Mn2AuN (P21/m) was studied in r²SCAN, where its maximum spin moment within an atomic sphere equals 3.54 Bohr magnetons. Within HSE06, C3 O9 Sc2 (I213, cubic) is found to have a computed minimum direct band gap of 6.59 eV and a computed electronic band gap E_g with SOC included of 6.58 eV. CaMg6Ni6 (Immm) was studied in r²SCAN, where its free-carrier plasma energy without interband screening equals 4.21 eV, its minimum unscreened ħω_p over polarizations equals 3.52 eV, its lowest plasmon energy equals 10.95 eV, its localized surface plasmon resonance quality factor −ε_1/ε_2 at 633 nm equals 0.56, its solar absorptance α_s (opaque) equals 36 % and its T_lum (film thickness 10 nm) equals 34 %. Ca2 O6 Ti1 V1 (C2/m, monoclinic) was studied in r2SCAN+U, where its mean-field estimate of the ordering temperature equals 47 K, its asymptotic Curie temperature equals -37 K, its spin-wave bandwidth equals 27 meV and its fastest spin-wave speed equals 15 km/s. Within r2SCAN+U, CaCrF5 (C2/c) is found to have a pressure derivative of the band gap of 20.8 meV/GPa, a computed band gap volume deformation potential of -1.67 eV, a computed V(∂E_g^dir/∂V) of -1.67 eV, a volume dependence of the magnetic moment, ∂ln m/∂ln V of 0.06 and a bulk modulus of elasticity of 80.5 GPa. cubic Laves phase PuAl2 was studied in r²SCAN, where its electronic DOS at the Fermi energy equals 0.64 per eV per atom. Within r²SCAN, Cs2 F7 Mg2 Tl1 (I4/mmm, tetragonal) is found to have a principal EFG component V_zz at the Cs site of 4.12 ×10²¹ V/m², an EFG asymmetry parameter η at the Cs site of 0.00, an absolute value of eQV_zz/h at the cesium nucleus of 0.342 MHz, a highest NQR transition frequency for Cs of 0.073 MHz, a principal EFG component V_zz at the Tl site of -0.45 ×10²¹ V/m² and an EFG asymmetry parameter η at the Tl site of 0.00. Within r²SCAN, Ba2ZnSi3 (Fmmm) is found to have an electronic DOS at the Fermi energy of 0.49 per eV per atom. YCuSnSe3 (P21/m) was studied in HSE06, where its computed minimum direct band gap equals 2.13 eV, its computed electronic band gap E_g with SOC included equals 1.81 eV and its computed lowest direct bandgap including spin-orbit interaction equals 2.06 eV. Ba1 Mg9 Rh2 (I41/amd, tetragonal) was studied in r²SCAN, where its imaginary part of the interband dielectric function at 3 eV equals 7.5 and its imaginary part of the interband dielectric function at 5 eV equals 3.2. C14H12AgN3O5 (P-1, triclinic) was studied in r2SCAN+rVV10, where its average Bader charge of Ag equals 0.65 e, its average Bader charge of C equals 0.30 e, its average Bader charge of O equals -0.80 e, its average Bader charge of N equals -0.59 e and its average Bader charge of H equals 0.08 e. Within r2SCAN+U, A-site-ordered perovskite LuCu3Fe4O12 is found to have a ΔE to next VB (same spin) of 0.00 eV. Within HSE06, Br1 H2 Lu1 (R-3m, rhombohedral) is found to have a computed VBM–CBM gap of 2.32 eV. In experiments on MgH2 (P42/mnm), the volume is 10.27 Å³/atom (diffraction). Within r²SCAN, γ-MgH2 (Pbcn, orthorhombic) is found to have a volume per atom of 9.9 A^3/atom. Y[B(OH)4](SO4)·2H2O (P-1, triclinic) was studied in r2SCAN+rVV10 shifted to the HSE06 gap, where its long-wavelength refractive index equals 1.56, its high-frequency dielectric constant equals 2.43, its n at 589 nm equals 1.57, its double refraction at long wavelengths equals 0.014, its birefringence at a wavelength of 589 nm equals 0.015 and its V-number equals 83. Within r²SCAN, Pd1 Rh1 Sn1 (P63/mmc, hexagonal) is found to have an electronic DOS at the Fermi energy of 0.36 per eV per atom. Ca1 F11 Hf2 (Ibam, orthorhombic) was studied in r²SCAN, where its electronic DOS at the Fermi energy equals 0.73 per eV per atom. C10H13ClN4O5S2 (P-1, triclinic) was studied in r2SCAN+rVV10, where its shortest C–Cl distance equals 1.72 angstrom. Ag2 Pt5 Zn1 (I4/mmm, tetragonal) was studied in r²SCAN, where its real relative permittivity (n² − k²) at 633 nm equals -12 and its Im(ε) at 633 nm equals 25. Within r²SCAN, Mg2 Pd4 Sr3 (C2/m, monoclinic) is found to have an imaginary part of the interband dielectric function at 3 eV of 6.3 and an imaginary part of the interband dielectric function at 5 eV of 3.4. Within HSE06, Br8 Na1 Pu3 (R-3m, rhombohedral) is found to have a computed VBM–CBM gap of 0.00 eV. Ba1 O4 (P21/c, monoclinic) was studied in r²SCAN, where its N_v at 300 K equals 3.3e+20 per cm³, its ΔE to next VB (same spin) equals 0.00 eV and its energy distance to the opposite-spin VBM equals 0.50 eV. Within r2SCAN+rVV10, K11In6Bi9 (P-1) is found to have a computed minimum direct band gap of 0.41 eV and a computed electronic band gap E_g with SOC included of 0.15 eV. Ac6 Mn1 S14 Si2 (P3, trigonal) was studied in r2SCAN+rVV10, where its electron band mass equals 0.95 m_e.